Simulation summary

Task: estimate the PET-OMAD-S (machine-learned potential) result for Hg₂PBr in #156.
Answer: average volume per atom 25 Å^3/atom

Task: estimate the PET-OMAD-S (machine-learned potential) result for molybdenum indium telluride (Mo₃InTe₃) in #176.
Answer: lowest ω_opt(Γ) (< 0 if imaginary) 36.32 cm^-1

Task: estimate the PET-OMAD-S (machine-learned potential) result for hafnium zirconium aluminum nitride (HfZr₃AlN₃) in #187.
Answer: ΔH_f -1.6 eV/atom

Q: What does HSE06@PBE give for SnSe₂O₆ in #205 (-1.5% uniaxial strain along [001])?
A: The computed bandgap energy is 4.7 eV.

Q: What does r2SCAN give for ordered Sn₁.₅Ge₀.₅C in #156?
A: The ΔH_f is 0.7 eV/atom.

Task: estimate the LDA result for GeBiGaS4 in R3m.
Answer: computed bandgap energy 0.0 eV

Task: estimate the r2SCAN+rVV10 result for yttrium gallium phosphide (YGaP₂) in #156 (on the lattice of InGaP2).
Answer: computed smallest valence-to-conduction band gap at the same k-point 1.577 eV

Q: What does PBEsol give for tantalum arsenide (Ta₃As₅) in #47?
A: The average DOS within approximately ±0.2 eV of the Fermi level is 0.548 states/eV per atom.

Task: estimate the PBE result for TiSiC2 in R3m (-1.6% uniaxial strain along [0001]).
Answer: average volume per atom 12 Å^3/atom

Task: estimate the CHGNet 0.3.0 (machine-learned potential) result for InP (indium phosphide) (+1% biaxial strain in the (001) plane).
Answer: E(ε) − E(0) 0.567 meV per atom and average in-plane stress (σ_xx + σ_yy)/2 (tensile > 0) 0.228 GPa

Task: estimate the PBEsol result for ordered Ge₀.₅Si₀.₅O₂ in #31 (+0.8% biaxial strain in the (001) plane).
Answer: electron effective mass m* 0.36 m_0

Task: estimate the PBE result for zirconium tungsten nitride (ZrWN₂) in #174 (-1% biaxial strain in the (0001) plane).
Answer: computed bandgap energy 0.0 eV

Q: What does Tersoff (force field) give for wurtzite SiGe in P63mc (-1.2% uniaxial strain along [11-20])?
A: The E(ε) − E(0) is 1.397 meV per atom and the uniaxial stress (tension positive) is -1.730 GPa.

Task: estimate the LDA result for GeSb2Se4 in R-3m (+2.25% shear strain between [11-20] and [0001]).
Answer: E(ε) − E(0) 1.650 meV per atom and shear component of the stress tensor 0.985 GPa

Task: estimate the PBE+D3(BJ) result for BiSbSe₃ in #160.
Answer: ΔH_f -0.3 eV/atom

Q: What does LDA give for Sc₂ZrAs₂Se₂ in #47 (+1% biaxial strain in the (001) plane)?
A: The a-axis length is 5.334 Å, the lattice constant b is 5.347 Å, the lattice parameter c is 5.295 Å, the crystal density is 5.377 g/cm^3, the mean nearest-neighbour distance is 2.650 Å and the minimum distance from Sc to its nearest neighbors is 2.647 Å.

Task: estimate the optB88-vdW result for Rh2O3(II)-type indium oxide (remark: doubtful: it includes the strain energy of another functional's geometry).
Answer: energy relative to the Ia3̄ phase 32.89 meV per atom

Q: What does LDA give for ScAlO₃ (scandium aluminate) in #161 (at 6 GPa)?
A: The average volume per atom is 9 Å^3/atom.
As measured, ScAlO3 (Pnma) at ambient pressure has a volume of 9.30 Å³/atom (293 K, diffraction).

Q: What does PBE give for intermetallic LuYAu₂Bi₄ in #99?
A: The average volume per atom is 26 Å^3/atom.

Task: estimate the rev-vdW-DF2 result for Se₅S in #1 (+1% uniaxial strain along [001]).
Answer: computed bandgap energy 0.6 eV

Task: estimate the LDA result for MgCd2CuO4 in Amm2.
Answer: total magnetic moment per atom 0.0 μB/atom

Task: estimate the PBE result for intermetallic NiFe in #8.
Answer: average DOS within approximately ±0.2 eV of the Fermi level 0.793 states/eV per atom, degree of spin polarisation around E_F -57.97 % and max. atomic spin moment m_s 2.700 Bohr magnetons
Measurements on Fe0.5Ni0.5 (alloy, Fm-3m) find an ordered moment of 2.54 μB (single crystal, for Fe, 300 K, disordered, neutron scattering).

Task: estimate the PBE result for Pb₃SiGe₄ in #215.
Answer: average volume per atom 30 Å^3/atom

Task: estimate the MACE-MPA-0+D3(BJ) (machine-learned potential) result for ordered Ge₀.₂₅Si₀.₇₅O₂ in #150.
Answer: average volume per atom 16 Å^3/atom